Task: estimate the PBE+D3(BJ) result for WMo2ReSe8 (P-6m2, no. 187) (+1% biaxial strain in the (0001) plane) (remark: doubtful: the average over energy may be far from the value at the Fermi level itself, and can even change the other way).
Answer: D(E) averaged from about 0.4 eV below to about 0.4 eV above E_F 0.260 states/eV per atom

Task: estimate the RPBE result for Sr2RuNbO6 (C2/m) (+0.8% biaxial strain in the (001) plane).
Answer: D(E) averaged from about 0.2 eV below to about 0.2 eV above E_F 0.329 states/eV per atom, DOS spin polarization near E_F -81.94 % and largest local spin magnetic moment μ_spin 0.721 μ_B

Q: What does PBE+D3(BJ) give for In4Se3S (P3m1, no. 156)?
A: The theoretical band gap is 0.44 eV.

Task: estimate the HSEsol result for HfGeTi2S8 (Pmm2, no. 25).
Answer: theoretical minimum direct energy gap 0.969 eV

Experimentally, SrFeO2 (P4/mmm) has a = 3.991, c = 3.475 Å (295 K, synchrotron powder X-ray diffraction).
Q: What does PBEsol give for SrFeO2 (P4/mmm, no. 123)?
A: The unit-cell parameter a is 3.850 Å, the lattice parameter c is 3.475 Å, the ρ_calc is 5.656 g/cm³ and the mean distance to the closest neighbouring atom is 2.092 Å.

In experiments on CdFe2O4 (Fd-3m), the formation enthalpy is -1065 kJ/mol (298 K).
Task: estimate the PBEsol result for CdFe2O4 (I41/amd).
Answer: E_f -1.18 eV per atom

Q: What does GFN1-xTB (tight binding) give for Ga6Al2SbAs7 (P3m1)?
A: The average volume per atom is 24.0 Å³/atom.

Measurements on GaSb (F-43m) find a band gap of 0.81 eV (zincblende, 4 K).
Q: What does PBE0 give for GaSb?
A: The theoretical minimum direct energy gap is 1.772 eV.

Q: What does PET-OMat-S (machine-learned potential) give for Pd2Au3Cu2Si3 (P2/m, no. 10)?
A: The E_f is -0.14 eV per atom.

Task: estimate the PBEsol result for In4GaAs2P3 (I-4m2, no. 119).
Answer: E_f -0.21 eV per atom

Q: What does r²SCAN give for Al3InN4 (Pm-3m)?
A: The average volume per atom is 9.6 Å³/atom.

Q: What does B3LYP give for In2GaAlN4 (C2)?
A: The theoretical band gap is 2.53 eV.

Task: estimate the PBE result for Ta4ZrN5 (P-6m2, no. 187) (on the lattice of Ta4NbN5).
Answer: D(E) averaged from about 0.2 eV below to about 0.2 eV above E_F 0.219 states/eV per atom

Q: What does PBE give for In4SiGe3O14 (R-3m) (-3% uniaxial strain along [1-100], other dimensions held) (remark: doubtful)?
A: The m_h* (harmonic average over directions) is 1.540 m0.

Task: estimate the LDA result for Cs2S3 (Cmc21, no. 36) (+2% biaxial strain in the (010) plane).
Answer: strain energy E_s 1.502 meV per atom and average in-plane stress (tensile positive) 0.378 GPa

Task: estimate the PBE result for Sn2STe3 (P3m1, no. 156).
Answer: D(E) averaged from about 0.2 eV below to about 0.2 eV above E_F 0.497 states/eV per atom